{"formula": "UPdO4", "sg": "P21/c", "case": "no spin", "xc": "r²SCAN", "formation energy [eV/atom]": -2.31}
{"formula": "CsTlF2", "sg": "Fd-3m", "xc": "PBE0", "calculated bandgap energy [eV]": 5.77}
{"formula": "spodumene (AlLiSi2O6)", "xc": "r²SCAN", "modulus of rigidity (G) [GPa]": 85, "Young's modulus of elasticity [GPa]": 215, "experimental value": "shear modulus 72 GPa (spodumene, single crystal, 298 K, isotropic average); AlLiSi2O6 (keatite type, P41212): Young's modulus 118 GPa (ceramic)"}
{"formula": "Mn2Rb2HCl5", "sg": "P4/mmm", "xc": "r²SCAN+U", "net spin moment [μB/atom]": 0.00}
{"formula": "Bi2MgLi4", "sg": "I212121", "xc": "PBE", "net spin moment [μB/atom]": 0.00}
{"formula": "CoSiSe", "sg": "P21/c", "xc": "HSE06", "calculated min. direct gap [eV]": 0.72}
{"formula": "CrBaF6", "sg": "R-3m", "xc": "r²SCAN+rVV10", "atomic volume [A^3/atom]": 13.6, "experimental value": "volume 13.83 Å³/atom (diffraction)"}
{"formula": "ordered W0.5Mo0.5F3", "sg": "P4/mmm", "xc": "r²SCAN+U", "density [g/cc]": 4.67}
{"formula": "Rb(HF)F·H2O", "sg": "Cc", "xc": "r²SCAN+rVV10", "net spin moment [μB/atom]": 0.00}
{"formula": "GeF4", "sg": "I4/mmm", "case": "no spin", "xc": "r²SCAN", "formation energy [eV/atom]": -2.51}
{"formula": "Cu4Na7P4", "sg": "Pm", "xc": "r²SCAN", "net spin moment [μB/atom]": 0.00}
{"formula": "Al2CoThGe", "sg": "I4mm", "xc": "r²SCAN", "modulus of rigidity (G) [GPa]": 64, "Young's modulus of elasticity [GPa]": 161}
{"formula": "CrCl", "sg": "I-4m2", "xc": "r²SCAN", "atomic volume [A^3/atom]": 21.3}
{"formula": "MgCs4Sb2", "sg": "R-3m", "xc": "PBE", "calculated bandgap energy [eV]": 0.59}
{"formula": "Fe(OH)Cl2·H2O", "sg": "P1", "xc": "r²SCAN", "atomic volume [A^3/atom]": 13.8}
{"formula": "Fe7P", "sg": "Im-3m", "case": "transition: Curie", "xc": "PBE force theorem, mean field", "mean-field Curie temperature from the magnetic force theorem [K]": 1548}
{"formula": "RhAgP2Se6", "sg": "C2/c", "xc": "r²SCAN+rVV10", "net spin moment [μB/atom]": 0.00}
{"formula": "NpNa2F6", "sg": "P321", "xc": "r²SCAN", "net spin moment [μB/atom]": 0.00}
{"formula": "Fe4LaKO8", "sg": "P-31m", "xc": "r²SCAN+U", "maximum local magnetic moment [μ_B]": 3.63, "Js [T]": 0.00, "energy of the lowest non-ferromagnetic order relative to the ferromagnetic state [meV per magnetic atom]": -306}
{"formula": "Ti2MoCu2", "sg": "I4/mmm", "xc": "r²SCAN", "net spin moment [μB/atom]": 0.00}
{"formula": "Sn4Pd", "sg": "Ccce", "case": "compare: mixture", "xc": "PBEsol", "PBEsol equilibrium volume [A^3/atom]": 23.55, "PBEsol formation energy [eV/atom]": -0.276, "experimental value": "volume 23.55 Å³/atom (diffraction), formation enthalpy -135 kJ/mol"}
{"formula": "La2O2(CO3)", "sg": "Ama2", "xc": "r²SCAN", "atomic volume [A^3/atom]": 14.4}
{"formula": "Pt2PaLu", "sg": "Amm2", "xc": "r²SCAN", "density [g/cc]": 15.42, "energy relative to the most stable decomposition products [meV/atom]": -43, "cohesion energy [eV/atom]": 6.75, "N(EF) [per eV per atom]": 0.72}
{"formula": "Cr4ZrAs2", "sg": "P42/mnm", "xc": "r²SCAN", "density [g/cc]": 6.75, "energy relative to the most stable decomposition products [meV/atom]": 173, "cohesion energy [eV/atom]": 3.95, "N(EF) [per eV per atom]": 0.44}
{"formula": "Ni2KF8", "sg": "P-1", "xc": "r²SCAN+rVV10", "formation energy [eV/atom]": -2.10}
{"formula": "Ge2Te", "sg": "R3m", "xc": "r²SCAN+D4", "density [g/cc]": 5.73, "N(EF) [per eV per atom]": 0.09}
{"formula": "CaCu2SiS4", "sg": "Pc", "xc": "r²SCAN", "atomic volume [A^3/atom]": 20.1}
{"formula": "Ti4Cs3O2Te4", "sg": "I4/mmm", "xc": "a learned potential, which relaxed it where DFT didn't", "equilibrium volume predicted by a machine-learned interatomic potential [A^3/atom]": 28.54, "formation energy from geometry optimization with a machine learning interatomic potential alone [eV/atom]": -1.516, "MLIP hull distance at the MLIP-optimized geometry [meV/atom]": 72}
{"formula": "Cs2ThO3", "sg": "Immm", "xc": "r²SCAN+rVV10", "density [g/cc]": 6.74, "cohesion energy [eV/atom]": 5.34, "experimental value": "Cs2ThO3 (cubic): density 6.349 g/cm³ (theoretical (X-ray) density)"}
{"formula": "AlMoFe2", "sg": "Fm-3m", "xc": "r²SCAN", "density [g/cc]": 7.51, "energy relative to the most stable decomposition products [meV/atom]": 96, "cohesion energy [eV/atom]": 4.75, "N(EF) [per eV per atom]": 0.54}
{"formula": "Mn2LiP2", "sg": "I4/mmm", "xc": "r²SCAN", "maximum local magnetic moment [μ_B]": 3.25, "Js [T]": 0.00, "Fermi-level spin polarization magnitude [%]": 0.0, "energy of the lowest non-ferromagnetic order relative to the ferromagnetic state [meV per magnetic atom]": -53}
{"formula": "Ga4ZnCoLu", "sg": "P4/mmm", "xc": "r²SCAN", "transport spin polarisation Pt (negative for minority spin) [%]": 0.0}